Calculated properties

We ran DFT-PBEsol on zinc-blende SiGe (remark: without LO-TO splitting) and found that its highest phonon wavenumber at q = 0 (without LO–TO splitting) is 404 1/cm. When Si0.5Ge0.5 (diamond-type random alloy, Fd-3m) is measured, the highest zone-centre phonon is 490 cm⁻¹ (film, 300 K, Raman scattering).